Compound	Space group	System	Theory	Remark	Result	experimental value
Tl2PbGeTe2	-	free-standing 2D crystal, uniaxially strained by +1.2% along a shortest lattice vector	PBE	doubtful	density of states within about 0.2 eV of the Fermi level 0.053 states/eV per atom	-
rhombohedral ordered Si0.5Ge0.5	No. 166	(0001) in-plane biaxial strain of -1%	PBE0@PBE	-	calculated smallest direct gap 2.299 eV	-
tetragonal ordered Sn0.0625Ge0.0625Si0.875	No. 115	-	r²SCAN	-	electron effective mass 0.27 m_e	-
3R-molybdenum disulfide	No. 160	(0001) in-plane biaxial strain of -3%	PBE+D3(BJ)	-	lowest optical phonon at the zone centre (negative if imaginary) 292.0 cm⁻¹; mean electronic relative permittivity 12.69	unstrained MoS2 (2H, P63/mmc): electronic permittivity = 6.25 (along c, infrared reflectivity)
tetragonal NbTaLi2O6	No. 83	-	PBE	-	lattice constant a 5.420 Å; lattice constant c 3.940 Å; density 5.506 g/cm³; mean distance to the nearest neighbour 2.064 Å	-
TiVO4	Cmmm	-0.5% uniaxial strain along [001]	PBEsol	-	magnetic moment 0.2 μB/atom	-
tetragonal Cu3Pt2Co3	No. 99	-	EAM (force field)	-	shear modulus (Hill average) 52.00 GPa; Young's modulus (Hill average) 141.8 GPa; elastic constant C11 206.2 GPa; elastic constant C12 155.8 GPa; elastic constant C13 157.4 GPa; elastic constant C33 210.5 GPa	-
orthorhombic ordered Sn0.5Ge0.5O2	No. 65	ε_[010] = +0.75%, uniaxial	PBE	-	lowest optical phonon at the zone centre (negative if imaginary) 121.5 cm⁻¹	-
ZnGeCl6	-	free-standing 2D crystal, in the unit cell of ZnGeBr6	PW91	-	calculated smallest direct gap 2.360 eV	-
wurtzite cadmium telluride	-	-	bond-order (force field)	-	elastic constant C44 14.11 GPa; Poisson's ratio (Hill average) 0.313; longitudinal speed of sound in a polycrystal 3.151 km/s; transverse speed of sound in a polycrystal 1.644 km/s; elastic Debye temperature 168.8 K	CdTe (F-43m): Poisson's ratio = 0.4; CdTe (cubic, F-43m): Debye temperature = 160 K; CdTe (zincblende, F-43m): longitudinal speed of sound = 3.4 km/s (300 K), transverse speed of sound = 1.7 km/s (300 K)
rhombohedral Ti2Si3C3Sn2	No. 160	-	PBEsol	doubtful: it includes the strain energy of another functional's geometry	formation energy 0.3 eV/atom	-
monoclinic ordered Ge0.125Si0.875	No. 6	ε = +2.4% along [001], all other strain components zero	PET-MAD-S 1.6 (machine-learned potential)	-	energy relative to the unstrained cell 5.879 meV/atom; uniaxial stress, positive in tension 3.749 GPa	-
cubic MgHgPtGd	No. 216	at a pressure of 4.5 GPa	PBE	-	magnetic moment 1.8 μB/atom	-
NbSi5C6	P3m1	-	r²SCAN	doubtful: it includes the strain energy of another functional's geometry	formation energy -0.2 eV/atom	-
orthorhombic PdLu4Ge8	No. 25	at a pressure of 5 GPa	LDA+SOC	-	density of states within about 0.4 eV of the Fermi level 0.339 states/eV per atom	-
SrNi5As3	Cmcm	-	PBE	-	lattice constant a 3.767 Å; lattice constant b 12.24 Å; lattice constant c 11.92 Å	-
ScInN2	C2/m	+2.4% uniaxial strain along [001]	PET-MAD-S 1.6 (machine-learned potential)	-	energy relative to the unstrained cell 5.883 meV/atom; uniaxial stress, positive in tension 6.476 GPa	-
trigonal ordered Al0.5Ga0.5N	No. 156	-	PBE	-	formation energy -0.9 eV/atom	-
W3MoGeSi7	Pm	-	r²SCAN	-	density of states within about 0.4 eV of the Fermi level 0.110 states/eV per atom	-
tetragonal TiCuNaN2	No. 115	-	PBEsol	doubtful	electron effective mass 0.41 m_e	-
2H-gallium(II) sulfide	-	-	PBE+D3(BJ)	-	calculated band gap 1.5 eV	band gap = 2.5 eV
rhombohedral HfBi2MgO6	No. 146	-	MACE-MPA-0 (machine-learned potential)	-	elastic constant C44 38.63 GPa; Poisson's ratio (Hill average) 0.305; longitudinal speed of sound in a polycrystal 4.232 km/s; transverse speed of sound in a polycrystal 2.241 km/s; elastic Debye temperature 309.8 K	-
fluorite-type LuH2	Fm-3m	-	PBEsol	without LO-TO splitting	highest zone-center phonon 1210 cm-1	highest zone-centre phonon = 1200 cm⁻¹ (powder, Raman spectroscopy)
rhombohedral PtRbCsCl3Br3	No. 160	-	HSE06@PBE	-	calculated band gap 2.8 eV	-